MgCa2O3 (Pmn21) / r²SCAN / volume 13.1 Å³ per atom
MoSnO5 (P21/c) / r2SCAN+rVV10 / volume 12.0 Å³ per atom
Mn5B3 (I4/mcm), (102) surface / r²SCAN / work function 4.37 eV
Mg3MnScN4 (P2/c) / HSE06 / volume 11.9 Å³ per atom
SrB4O7 (P21212) / HSE06 / calculated band gap 9.19 eV [lab value: SrB4O7 (orthorhombic Pmn21): optical gap = 10.33 eV (optical absorption edge)]
Nb2RuO5 (P-1) / r²SCAN / density 5.46 g/cm³ / energy above competing phases 63 meV/atom / cohesive energy 6.64 eV/atom / states at Fermi level 0.14 per eV per atom
CaSnO3 (Pnma), (101) surface / r²SCAN / surface energy 1.44 J/m²
MgB2C2 (Cmce) / the RPA on formation and cohesion (on r2SCAN's orbitals) / formation energy by the RPA -0.26 eV per atom / cohesive energy by the RPA 5.61 eV per atom
AlNiNb6 (Pm-3) / r²SCAN / density 7.92 g/cm³ / energy above competing phases 59 meV/atom / cohesive energy 5.99 eV/atom / states at Fermi level 0.99 per eV per atom
Mn2C (Pnnm), (110) surface / PBEsol / work function 4.14 eV
Fe20V3Ta5Lu2 (I-4m2) / r²SCAN / net moment 1.38 μB per atom
Ba4TiTa3O12 (P4/mmm) / PBEsol / volume 13.3 Å³ per atom
CoFeSe3 (P21/m) / r2SCAN+rVV10 / calculated band gap 0.00 eV
CoCrLuSi2 (P4/nmm), (102) surface / r²SCAN / work function 3.85 eV
Mn2CN2S2 (C2/m) / r2SCAN+rVV10 / calculated band gap 0.55 eV
PtRhCo (I4mm) / r²SCAN / volume 13.6 Å³ per atom